First-principles data

Compound  Space group  System  Functional  Remark  Result  measured
GeSi5  Pm, #6  under +2.4% shear between [010] and [001]  GFN1-xTB (tight binding)  -  strain energy 1.606 meV/atom; τ_shear 0.955 GPa  -
Cu2GaBS4  I-4  -  DFT-PBE  -  harmonic mean of the directional hole effective masses 0.851 mₑ  -
HfSn3O8  Pm, #6  -  DFT-PBE  -  mean Sn-site bond distance (CN = 5) 2.041 Å  -
tetragonal HfO2  -  +1% (110) biaxial strain  HSE06@PBE  -  theoretical band gap 6.48 eV  unstrained HfO2 (phase not stated): band gap = 5.65 eV (indirect)
CaCuOSe  Cmcm, #63  -  DFT-PBE  -  theoretical band gap 0.00 eV  -
RhCoAl2  P4/mmm, #123  -  DFT-r2SCAN  -  net magnetic moment μ 0.09 μ_B/atom  -
LiSr3TaO6  R-3c, #167  -  DFT-PBE  -  C33 174.9 GPa; C44 41.81 GPa; νH 0.278; longitudinal wave velocity of the polycrystalline aggregate 5.196 km s⁻¹; shear sound speed (polycrystalline) 2.881 km s⁻¹; ΘD (elastic) 392.2 K  -
rock salt GeSe  -  2 GPa  AM05  -  volume per atom 21.8 A^3/atom  GeSe (Pnma) at ambient pressure: volume = 22.57 Å³/atom (diffraction)
SbTe3  R3m, #160  2 GPa  DFT-PBE  -  electronic DOS in a window of about ±0.2 eV centered on the Fermi energy 0.614 states/eV per atom; average band velocity magnitude at EF 8.012 10⁵ m/s  -
InTe  Fm-3m  -  LAK  -  volume per atom 32.6 A^3/atom  volume = 29.22 Å³/atom (diffraction)
rock salt LaS  Fm-3m, #225  -  PET-OMAD-S (machine-learned potential)  -  volume per atom 24.7 A^3/atom  volume = 24.24 Å³/atom (diffraction)
ordered CuS0.4Se0.4Te0.2  R3m, #160  -  PET-OMat-S (machine-learned potential)  without LO-TO splitting  highest Γ-point phonon frequency 315 cm⁻¹  -
SnHfSi2O8  Pm  Pm order with 22% unlike pairs  DFT-PBEsol  -  volume per atom 10.0 A^3/atom  -
LuCdAlC2  P-4m2, #115  -  optB88-vdW  -  theoretical band gap 0.82 eV  -
AlNb  P4/mmm  -  PET-OMat-S (machine-learned potential)  -  volume per atom 17.0 A^3/atom  -
ordered WSe1.25Te0.75  Cm, #8  -  SevenNet-0+D3(BJ) (machine-learned potential)  -  E_f -0.45 eV atom⁻¹  -